Compound & Space group & Case & experimental value & Functional & Remark & Result \\
\hline
ScPtGa$_{2}$ & Cmcm & - & - & r²SCAN & - & elastic shear modulus 58 GPa; Young's modulus 153 GPa \\
RbNbSe$_{2}$ & P6$_{3}$/mmc & - & - & r2SCAN+rVV10 & - & density ρ 5.88 g/cc; signed distance to the hull of all other phases (positive above) 63 meV per atom; crystal binding energy relative to isolated atoms 4.39 eV atom⁻¹ \\
CaCuSb & P4/nmm & - & - & r2SCAN+rVV10 & - & net magnetic moment μ 0.00 Bohr magnetons per atom \\
AlTiN$_{2}$ & P4/mmm & neutral N vacancy, under nitrogen-rich conditions & - & r²SCAN & - & formation enthalpy 3.19 eV \\
ZnBe$_{3}$Se$_{4}$ & Amm2 & - & - & HSE06 with spin-orbit coupling where it matters, at 300 K & - & hole density-of-states effective mass (HSE06) 0.56 m0 \\
Sc$_{5}$Sb$_{4}$Se & Immm & - & - & r²SCAN & - & cell volume per atom 24.4 Å^3/atom \\
Re$_{2}$Si$_{3}$ & I4/mmm & - & - & r²SCAN & - & E$_{f}$ -0.33 eV atom⁻¹ \\
La$_{4}$Sc$_{4}$PSe$_{10}$Br & P1 & - & - & r²SCAN & - & cell volume per atom 26.0 Å^3/atom \\
InSb$_{2}$Te$_{4}$ & R$\bar{3}$m & - & - & r2SCAN+rVV10 & - & density ρ 6.49 g/cc; signed distance to the hull of all other phases (positive above) 37 meV per atom; crystal binding energy relative to isolated atoms 2.80 eV atom⁻¹; density of states at the Fermi energy 0.45 per eV per atom \\
WC (tungsten carbide) & P6$_{3}$/mmc & - & WC (P-6m2): volume 10.38 Å³/atom (diffraction) & r²SCAN & - & cell volume per atom 10.2 Å^3/atom \\
C$_{12}$As$_{4}$N$_{12}$BrF$_{31}$ (1$\bar{1}$0) surface & P1 & - & - & r2SCAN+rVV10 & - & surface energy σ 0.13 J m⁻² \\
ordered Sr$_{0.5}$Ca$_{0.5}$Te$_{0.5}$Se$_{0.5}$ & Pmmn & - & - & r2SCAN+rVV10 & - & cell volume per atom 31.1 Å^3/atom \\
Al$_{13}$MgNaTe$_{20}$(01$\bar{1}$) surface & P1 & - & - & r2SCAN+rVV10 & - & surface energy σ 0.29 J m⁻² \\
LiBa2AlO4 & Cmc21 & - & - & r²SCAN & - & E$_{f}$ -2.91 eV atom⁻¹ \\
InTeI & P2$_{1}$/c & - & - & r2SCAN+rVV10 & - & E$_{f}$ -0.53 eV atom⁻¹ \\
CsNb$_{16}$V$_{9}$Cr$_{12}$Si$_{6}$Sb$_{2}$ & P$\bar{6}$m2 & - & - & r²SCAN & - & cell volume per atom 16.1 Å^3/atom \\
Ca$_{2}$PaN$_{3}$ & C2/m & - & - & HSE06 & - & theoretical minimum direct band gap 3.04 eV; theoretical fundamental gap including spin–orbit effects 2.59 eV \\
SrCa2SnTe4 & R-3m & - & - & r2SCAN+rVV10 & - & theoretical band gap 1.05 eV \\
LaAlGeTe (0001) surface & P$\bar{3}$m1 & - & - & r2SCAN+rVV10 & - & surface energy σ 0.15 J m⁻² \\
BaMgPF & P4/nmm & - & - & r²SCAN & - & elastic shear modulus 31 GPa; Young's modulus 78 GPa \\
Nb$_{2}$Sb$_{3}$S$_{4}$ & Pm & - & - & r2SCAN+D4 & - & E$_{f}$ -0.82 eV atom⁻¹ \\
TaW$_{3}$B$_{4}$ & Pmm2 & - & - & r²SCAN & - & theoretical band gap 0.00 eV \\
Li$_{3}$Bi$_{3}$Te$_{2}$O$_{12}$ & Ia$\bar{3}$d & - & - & derived from HSE06, and from the study of self-trapping (r2SCAN, with the carrier's self-interaction removed), with any spin-orbit correction & - & theoretical band gap (including any spin-orbit correction) minus the self-trapped electron level depth 0.87 eV \\
ordered Ga$_{0.75}$Al$_{1.25}$O$_{3}$ (01$\bar{1}$2) surface & R3c & - & - & r²SCAN & may be polar & surface energy σ 2.05 J m⁻² \\
CdBe$_{3}$S$_{4}$ (001) surface & P2$_{1}$ & - & - & r2SCAN+rVV10 & - & surface energy σ 0.68 J m⁻² \\
Hf$_{3}$TaOs$_{2}$N & Fd$\bar{3}$m & - & - & r²SCAN & - & E$_{f}$ -1.03 eV atom⁻¹ \\
LiMgCd3Zn3InS9 & Pm & - & - & r2SCAN+rVV10 & - & cell volume per atom 22.2 Å^3/atom \\
Ca$_{23}$HgSb$_{8}$(BO$_{3}$)$_{8}$ (101) surface & P1 & - & - & r²SCAN & - & surface energy σ 0.87 J m⁻² \\
Na$_{2}$La$_{2}$Hg$_{3}$ & I4/mmm & - & - & r2SCAN+rVV10 & the magnetic order is undecided & net magnetic moment μ 0.06 Bohr magnetons per atom \\
Y$_{3}$Pd$_{4}$ (11$\bar{2}$0) surface & R$\bar{3}$ & - & - & r²SCAN & - & work function Φ 3.81 eV \\
Mg$_{2}$RhGa (0001) surface & P6$_{3}$/mmc & slab: large & - & RPBE & - & RPBE ΔE$_{ads}$(*H) -0.35 eV; RPBE-calculated adsorption energy E$_{ads}$ for CH$_{3}$ 0.91 eV; RPBE ΔΔE_ads (H − CH$_{3}$) -1.25 eV \\
Rb$_{4}$CaBiI$_{3}$ & P4/nmm & - & - & r2SCAN+rVV10 & - & cell volume per atom 47.4 Å^3/atom \\